Computed values

We ran DFT-PBEsol on SnGe in Imm2 (+2.4% uniaxial strain along [010]) and found that its mean atomic volume is 28.9 Å^3/atom.
When AgMgAsS3 in Cc is calculated with DFT-PBE, the mean atomic volume is 22.6 Å^3/atom.
We ran PET-OMat-S (machine-learned potential) on MgV2O4 in Imma and found that its mean atomic volume is 11.2 Å^3/atom. Experiment gives MgV2O4 (Fd-3m) a volume of 10.66 Å³/atom (diffraction).
We ran PET-OMAD-S (machine-learned potential) on Cs2CuNbSe4 in Fddd (at 1 GPa) and found that its mean atomic volume is 30.7 Å^3/atom. As measured, Cs2CuNbSe4 (Fddd) at ambient pressure has a volume of 33.39 Å³/atom (293 K, diffraction).
We ran Stillinger-Weber (force field) on ordered Cd0.5Zn0.5Se in R3m (under biaxial strain of +1% in the (0001) plane) and found that its mean atomic volume is 25.4 Å^3/atom.
We ran SevenNet-0 (machine-learned potential) on ordered Zr0.5Ti0.5O2 in Pnc2 and found that its mean atomic volume is 11.8 Å^3/atom.
We ran SevenNet-l3i5 (machine-learned potential) on Mg3Al2O6 in R3m and found that its mean atomic volume is 10.8 Å^3/atom.
We ran PET-OMat-S (machine-learned potential) on rocksalt SrSe in Fm-3m and found that its mean atomic volume is 31.3 Å^3/atom. Experiment gives it a volume of 30.23 Å³/atom (diffraction).
We ran DFT-PBEsol on Pt3PdGeSi3 in Pm and found that its mean atomic volume is 15.1 Å^3/atom.
We ran GFN1-xTB (tight binding) on TaNb3Se8 in P2/m (-1.5% uniaxial strain along [100]) and found that its mean atomic volume is 18.4 Å^3/atom.
When wurtzite AlN in P63mc (under 9 GPa pressure) is calculated with r²SCAN+D4, the mean atomic volume is 9.9 Å^3/atom. In experiments on AlN (P63mc) at ambient pressure, the volume is 10.43 Å³/atom (diffraction).
When HfZr2N3 in P21/m (uniaxial [100] strain of +1.5%) is calculated with DFT-PBE, the mean atomic volume is 12.1 Å^3/atom.